First-principles data

CsN3 (P4/mmm) was studied in r2SCAN+rVV10, where its volume equals 22.0 Å³ per atom.
KAg (R-3m) was studied in r2SCAN+rVV10, where its volume equals 40.6 Å³ per atom.
TbCo2In (Pmma) was studied in r2SCAN, where its volume equals 18.1 Å³ per atom.
ScOsSi (P-62m) was studied in PBEsol, where its volume equals 15.0 Å³ per atom.
Within r2SCAN+rVV10, CsLuTe2 (P-3m1) is found to have a volume of 37.7 Å³ per atom.
Within r2SCAN, RuAsSe (P21/c) is found to have a volume of 17.8 Å³ per atom.
YPtZn (Pnma) was studied in r2SCAN, where its volume equals 19.4 Å³ per atom.
Within PBEsol, ZrNiP (P-6m2) is found to have a volume of 14.4 Å³ per atom.
Within r2SCAN, LiSr2Pt (Fm-3m) is found to have a volume of 27.1 Å³ per atom.
KAs4O6F (C2/m) was studied in HSE06+D3, where its volume equals 16.1 Å³ per atom.
Within HSE06+D3, In(IO3)3 (P63) is found to have a volume of 15.6 Å³ per atom. As measured, it has a volume of 15.97 Å³/atom (293 K, diffraction).
Zr2HSe (P3m1) was studied in BEEF-vdW, where its volume equals 17.1 Å³ per atom.
LiMg3NbO6 (C2) was studied in r2SCAN+rVV10, where its volume equals 10.1 Å³ per atom.
Within r2SCAN, Hf2Sn2N (P-3m1) is found to have a volume of 20.2 Å³ per atom.
MoIr3 (P63/mmc) was studied in r2SCAN, where its volume equals 14.4 Å³ per atom. In the lab, it shows a volume of 14.29 Å³/atom (diffraction).
coldwellite (Pd3Ag2S) was studied in r2SCAN, where its volume equals 16.1 Å³ per atom.